DFT (PBEsol) predicts that Ag1 Mg1 Zr1 (P4/nmm) has a formation energy of -0.16 eV per atom.

MS1 gives chalcopyrite CdSiAs2 (I-42d) a volume of 24.1 Å³ per atom.

MACE-MPA-0 (machine-learned potential) predicts that Co1 Ir2 W1 (I4/mmm) has a lowest optical phonon at the zone centre (negative if imaginary) of 110.5 cm⁻¹.

DFT-LDA gives MnNi2Al4 (R-3m) a density of states within about 0.2 eV of the Fermi level of 0.687 states/eV per atom, a spin polarisation near the Fermi level of -65.91 %, a largest spin moment on one atom of 1.651 μB, a magnetocrystalline anisotropy (positive for an easy axis) of -0.012 meV/atom, a magnetocrystalline anisotropy per volume (positive for an easy axis) of -0.146 MJ/m³ and an orbital moment of the most magnetic element of 0.036 μB.

DFT (PBEsol) gives Al1 Sr2 Zn3 (P-6m2) (+1% (11-20) biaxial strain) a density of states within about 0.2 eV of the Fermi level of 0.653 states/eV per atom and a mean in-plane stress, positive in tension of 0.802 GPa.

r2SCAN meta-GGA gives Al2 Ru7 (P-3m1) (remark: doubtful) a volume of 13.8 Å³ per atom.

r2SCAN meta-GGA predicts that BaSnZrTiO6 (P4mm) has a hole mass (harmonic mean over directions) of 0.737 m_e.

rVV10 gives Hf4 S8 Te2 Zr1 (P3m1) a lowest optical phonon at the zone centre (negative if imaginary) of 12.60 cm⁻¹.

DFT (PBEsol) predicts that In5AsSb4 (R3m) (+1.5% biaxial strain in the (0001) plane) has a volume of 34.0 Å³ per atom.

PET-OMat-S (machine-learned potential) gives Al3 C2 Hf2 Ti1 (P3m1) a bulk modulus of 116 GPa.

r2SCAN meta-GGA predicts that Al4 Nb1 Ru5 (P4/mmm) has a computed band gap of 0.00 eV.

r2SCAN meta-GGA gives GdGa2 (P6/mmm) a volume of 21.3 Å³ per atom. Experiment gives it a volume of 21.30 Å³/atom (diffraction).

DFT-LDA predicts that Mg2 O4 Sn1 (C2/m) (under uniaxial strain of +0.75% in the [100] direction) has an electron effective mass of 0.29 electron masses.

r2SCAN meta-GGA predicts that Ba1 Mo1 Se3 W2 (P2_1/m) has a formation energy of -0.81 eV per atom.

HSE06+D3 predicts that S1 Se1 W1 (P3m1) (P3m1 site ordering, fraction of unlike pairs = 13%) has a lattice constant a of 3.205 Å, a lattice constant c of 19.35 Å, a density of 8.534 g/cm³ and a mean distance to the nearest neighbour of 2.447 Å.

PET-OMAD-S (machine-learned potential) predicts that Ga1 Li1 Pd1 Pt1 (P4mm) has a lowest optical phonon at the zone centre (negative if imaginary) of 99.99 cm⁻¹.

WC gives Bi1 N2 U2 (I4/mmm) (+0.8% (001) biaxial strain) a magnetic moment of 0.60 μB per atom.

HSE06 hybrid DFT gives Hg5 Pb3 S7 Se1 (P3m1) a computed smallest direct gap of 0.642 eV.

HSE06 hybrid DFT gives Mo1 Nb1 Te8 W2 (P3m1) a computed band gap of 0.00 eV.

mBEEF gives Mn3Pd4In (I4/mmm) (remark: not the ground state; doubtful: it includes the strain energy of another functional's geometry) a formation energy of -0.54 eV per atom.

HSE06 hybrid DFT predicts that ZnN6 (C2) (-1% biaxial strain in the (001) plane) (remark: doubtful) has an electron effective mass of 1.45 electron masses.

HSE12s predicts that bcc Ag has a density of states within about 0.2 eV of the Fermi level of 0.244 states/eV per atom and a mean Fermi velocity of 16.08 10⁵ m/s.

DFT (PBEsol) predicts that BaPdS2O (Cmcm) has a formation energy of -1.13 eV per atom.

DFT-LDA gives C7H6N4Se3 (P-1) a computed band gap of 1.53 eV.

PBEsol+DMFT predicts that Cr1 Pd2 Zn6 (C2/m) has a computed band gap of 0.00 eV.

BLYP gives TaCo2Al5 (I4/mmm) a density of states within about 0.2 eV of the Fermi level of 0.199 states/eV per atom.

DFT (PBEsol) gives LiIrSi2O6 (R3) a computed smallest direct gap of 2.640 eV.

HSE06 hybrid DFT predicts that Mo1 P1 Re1 Sb3 (Cm) has a density of states within about 0.2 eV of the Fermi level of 0.367 states/eV per atom.

TM predicts that Ge3 Zn2 (C2/m) has a density of states within about 0.2 eV of the Fermi level of 0.366 states/eV per atom.

Stillinger-Weber (force field) predicts that Hg4 S4 Se1 Zn1 (P1) has a bulk modulus of 68 GPa.

r2SCAN+D3(BJ) gives C12H6Te6 (C2/c) a density of 3.571 g/cm³, a mean distance to the nearest neighbour of 1.419 Å, a lattice constant a of 22.88 Å, a lattice constant c of 8.305 Å, a β of the conventional cell of 100.8 ° and a mean distance from the Te site to its first shell of neighbours of 2.125 Å.

DFT (PBEsol) gives Al1 Ga1 O7 Zn4 (P6_3/mmc) (-3% (0001) biaxial strain) a volume of 10.6 Å³ per atom.